We ran DFT-PBE on the (100) facet of orthorhombic NiGe (8.1 Å film) and found that its E_vac − EF is 4.6 eV.
When the (100) facet of YVO4 [I41/amd] (3.6 Å film) is calculated with PET-MAD-S 1.6 (machine-learned potential), the γ_surf is 0.7 J m⁻².
When a sheet of Ga3Te2Se [Cm] (1 layer) is calculated with HSE06@PBE (remark: doubtful), the ionization potential (IP) is 5.5 eV.
We ran DFT-PBEsol on the Ge(Al) defect (site 1 of 5) in InAl5N6 [P3m1] (6.67% Ge) and found that its calculated width of the largest electronic gap close to EF is 0.633 eV and its calculated occupied-unoccupied gap is 0.000 eV.
We ran DFT-PBE on the Al(Ga)[0] defect (site 1 of 6) in Ga3AlN3As [P3m1] (48-atom cell) and found that its electronic density of states near the Fermi level (within about 0.4 eV) is 0.129 states/eV per atom.
We ran DFT-PBE on the Va(Se)[0] defect in Na2SeO [P4/mmm] (32-atom cell) (remark: doubtful: the average over energy may be far from the value at the Fermi level itself, and can even change the other way) and found that its electronic density of states near the Fermi level (within about 0.4 eV) is 0.497 states/eV per atom.
When Al3InP4 [P-43m] is calculated with DFT-PBEsol, the electron effective mass is 0.46 m0.
We ran revTPSS on thortveitite (Sc2Si2O7) [C2/m] and found that its calculated band gap is 4.7 eV.
We ran r2SCAN+D3(BJ) on the I(Se) defect in SnSSe [P21/m] (1 in 8) and found that its calculated width of the largest electronic gap close to EF is 0.963 eV and its calculated occupied-unoccupied gap is 0.000 eV. In experiments on SnSSe (alloy, P-3m1), the band gap is 1.59 eV (nanostructure, diffuse reflectance).
When R-Nb2O5 is calculated with DFT-PBE, the calculated smallest valence-to-conduction band gap at the same k-point is 2.942 eV. Experiment gives Nb2O5 (orthorhombic, Pbam) a band gap of 3.5 eV.
We ran DFT-PBEsol on an atomically thin sheet of MoSSe (remark: doubtful) and found that its electron affinity is 3.6 eV.
When the Va(Sb)[0] defect in a sheet of Sb2Se2Te (35-atom cell) is calculated with DFT-PBEsol, the vertical distance between the top and bottom atoms is 7.108 Å, the average outward relaxation of the first-neighbor shell around the defect is 0.025 Å and the maximum displacement of a host atom from its unrelaxed position is 0.212 Å.
When La2YLuO6 [Cm] is calculated with MACE-MPA-0 (machine-learned potential), the formation enthalpy is -3.6 eV per atom.
When the As(Se) defect (next to 1 Hf and 2 Ta) in a sheet of HfTaPtSe6 (1 in 18) is calculated with DFT-r2SCAN (remark: doubtful: it includes the strain energy of another functional's geometry), the ΔE_sub is 0.9 eV.
When the (100) facet of PtPdGeSi [Pmn21] (7.2 Å film) is calculated with DFT (LDA), the E_vac − EF is 4.9 eV.
We ran DFT-PBEsol on SrPbLa4O8 [Amm2] and found that its electron effective mass is 1.21 m0.
We ran PBE+D4 on the (11-20) facet of In2CTe [R3m] (4.0 Å film) (remark: doubtful: it includes the strain energy of another functional's geometry) and found that its γ_surf is 0.6 J m⁻².
When Ge3SnSi2N8 [Pm] is calculated with DFT-r2SCAN (remark: doubtful), the hole eff. mass (directional harmonic avg.) is 1.860 m0.
We ran DFT-PBEsol on B1 MgSe and found that its formation enthalpy is -1.3 eV per atom. As measured, it has a formation enthalpy of -272 kJ/mol (NaCl type (B1), 298 K).
When GeSb2Se4 [R3m] is calculated with rev-vdW-DF2 (remark: doubtful: the gap is so narrow that the bands may be inverted), the electron effective mass is 0.15 m0.
We ran DFT-PBE on Li5LaSi4 [P4/m] (remark: doubtful) and found that its electronic density of states near the Fermi level (within about 0.4 eV) is 0.365 states/eV per atom.
We ran revPBE on CsRbNaScF6 [F-43m] and found that its volume is 18 Å³/atom.
We ran r2SCAN+D3(BJ) on a sheet of rhombohedral Bi2Se3 [R-3m] (1 layer) and found that its electron affinity is 4.9 eV.
When Au substituting for Pd in Pd [Fm-3m] (1 in 27) is calculated with DFT-r2SCAN, the ΔE_sub is -0.2 eV.